Computed values

- YNi4In (No. 216): r2SCAN enthalpy of formation -0.36 eV/atom
- BiGa2AsO6 (R3): r2SCAN ρ_calc 6.05 g/cm^3, decomposition energy ΔE_d (compound minus competing phases) 56 meV per atom, cohesive energy (E_coh) 4.45 eV/atom
- Cu4Mo5O17 (No. 2): HSE06 average volume per atom 12.4 Å³ per atom; vs experiment: volume = 12.15 Å³/atom (diffraction)
- AlTi4N4(0001) surface (No. 194): r2SCAN surface energy per unit area 2.47 J m-2
- Cs2TiO3 (Cmcm): r2SCAN+rVV10 net spin moment 0.00 μB per atom
- Ni2Cu3Zn4Sn (No. 160): HSE06 enthalpy of formation -0.14 eV/atom
- Ti15Sn4WO40 (No. 1): r2SCANh average volume per atom 10.7 Å³ per atom
- NbVO2(AsO4)2 (No. 85): r2SCAN+D4 enthalpy of formation -2.01 eV/atom
- BaPb2S3(001) surface (No. 71): r2SCAN+rVV10 surface energy per unit area 0.41 J m-2
- LuNi3Cu2 (R3m), (11-20) surface, no spin: r2SCAN workfunction 4.00 eV
- SrAc2O4 (No. 122): HSE06 theoretical smallest direct gap 5.41 eV
- Cs3Y4Cu6O4I13 (Pmma): PBEsol enthalpy of formation -1.48 eV/atom
- Ni5Al6(100) surface (No. 71), no spin: r2SCAN surface energy per unit area 1.80 J m-2
- B25C6N25 (No. 6): HSE06 net spin moment 0.00 μB per atom
- Ba4CaZnSe2O12 (R-3m): r2SCAN net spin moment 0.00 μB per atom
- Ge3SiO8(201) surface (No. 12): r2SCAN surface energy per unit area 1.19 J m-2
- CsRbIn2Sb2Te2 (P-1): r2SCAN+rVV10 average surface energy of the equilibrium crystal shape 0.28 J m-2, Wulff area fraction of the main facet family 30 %, equilibrium morphology flatness 1.15, equilibrium crystal shape (ECS) elongation 1.83, degree of sphericity of the equilibrium crystal habit 0.85, formation energy of a 5 nm nanoparticle -0.567 eV/atom
- cubic Dy2Ge2O7: r2SCAN ρ_calc 7.92 g/cm^3, decomposition energy ΔE_d (compound minus competing phases) -53 meV per atom
- LiZn2BO4 (No. 7): r2SCAN enthalpy of formation -2.07 eV/atom
- Sr5N3 (No. 63): r2SCAN+rVV10 enthalpy of formation -0.66 eV/atom
- Ni2TiSn (No. 123): r2SCAN net spin moment 0.00 μB per atom
- HfMoO4 (No. 14): r2SCAN average volume per atom 11.1 Å³ per atom
- Pt2BP7F24 (R3m), (11-23) surface: r2SCAN+rVV10 surface energy per unit area 0.11 J m-2
- Pd5Cd (C2/m), (001) surface: RPBE RPBE ΔE_ads(*H) -0.23 eV, RPBE ΔE_ads(*S) -0.60 eV, hydrogen adsorption energy minus sulfur adsorption energy calculated with the RPBE functional 0.36 eV
- Au4Cd2In (No. 139): r2SCAN average volume per atom 19.2 Å³ per atom
- In2SCl4 (P-1): r2SCAN+rVV10 average volume per atom 25.4 Å³ per atom
- KCuTe (No. 194), light: sun, lifetime: 1, gap: HSE06, bands: semilocal: AMSET (on r2SCAN's bands) electron mobility in the cell 272.5 cm² V⁻¹ s⁻¹, hole drift mobility in the PV cell 104.2 cm² V⁻¹ s⁻¹
- La2AlO3N(110) surface (No. 107): G0W0@r2SCAN, with the vacuum from r2SCAN ionisation potential of the most stable crystal face from one-shot GW 5.46 eV, electron affinity from one-shot GW 3.00 eV
- CePmN2 (No. 166): r2SCAN enthalpy of formation -1.70 eV/atom
- Y2MoO6 (No. 15): r2SCAN shear modulus G 57 GPa, Young's modulus 149 GPa
- GeAs (No. 15): HSE06 theoretical bandgap energy 1.83 eV; vs experiment: GeAs (monoclinic layered, C2/m): band gap = 0.8 eV (single crystal, 77 K, scanning tunnelling spectroscopy)
- Al24SnGe4TcO48 (No. 3): HSE06 theoretical bandgap energy 3.18 eV